Experimentally, unstrained ThNi5 (P6/mmm) has a volume of 14.02 Å³/atom (diffraction). ThNi<sub>5</sub> (space group P6/mmm, No. 191) (+0.75% isotropic strain within the (0001) plane) was studied in MACE-MPA-0 (machine-learned potential), where its volume equals 14.2 Å³/atom.

Nb<sub>2</sub>CN (space group P-3m1, No. 164) (ordered P-3m1 structure with 25% unlike-atom pairs) was studied in DFT-PBEsol, where its volume equals 10.7 Å³/atom.

Within MACE-MPA-0 (machine-learned potential), HfWS8 (space group P422) is found to have a volume of 19.6 Å³/atom.

Co<sub>3</sub>Ir (space group Pmm2, No. 25) (+1% isotropic strain within the (001) plane) was studied in SevenNet-0 (machine-learned potential), where its volume equals 11.8 Å³/atom.